{"compound": "AlCu3Li4P4", "space_group": "P-43m", "method": "r2SCAN, from the optical spectrum", "intraband plasma frequency [eV]": 3.83}
{"compound": "La3As2Te", "space_group": "P-3m1", "method": "r2SCAN meta-GGA", "volumetric mass density [g/cc]": 6.16, "formation energy ΔE_cp relative to the most competing phases [meV/atom]": -7, "cohesive energy [eV/atom]": 5.20, "DOS(E_F) [per eV per atom]": 0.29}
{"compound": "LaAuAl4Si2", "space_group": "R-3m", "method": "phonons alone in PBEsol, at 300 K", "electron MFP at 300 K [nm]": 14.4}
{"compound": "SrSi6N8", "space_group": "Imm2", "method": "r2SCAN meta-GGA", "r2SCAN-calculated ε_inf": 4.30}
{"compound": "double perovskite AlSr2SbO6", "method": "r2SCAN meta-GGA", "r2SCAN-calculated ε_inf": 3.64}
{"compound": "roquesite (InCuS2)", "method": "r2SCAN meta-GGA", "formation energy per atom [eV/atom]": -0.64, "measured": "formation enthalpy = -222 kJ/mol (give or take 0.034, from 902 to 1,110 K, by Knudsen-cell mass spectrometry)"}
{"compound": "InBO2", "space_group": "P6_3/m", "method": "r2SCAN meta-GGA", "formation energy per atom [eV/atom]": -1.92}
{"compound": "Hf2LaKO6", "space_group": "R3", "method": "r2SCAN meta-GGA", "mean atomic volume [Å³/atom]": 13.8}
{"compound": "AuTlCl4", "space_group": "I4_1/a", "method": "r2SCAN meta-GGA", "ε_∞": 4.64}
{"compound": "GaOBr", "space_group": "Pca2_1", "method": "HSE06 hybrid DFT", "calculated VBM–CBM gap [eV]": 3.30}
{"compound": "AlOsB", "space_group": "Cmcm", "method": "r2SCAN meta-GGA", "mean atomic volume [Å³/atom]": 11.2}
{"compound": "InBr", "space_group": "I41/amd", "method": "HSE06+D3", "total magnetic moment per atom [μB/atom]": 0.00}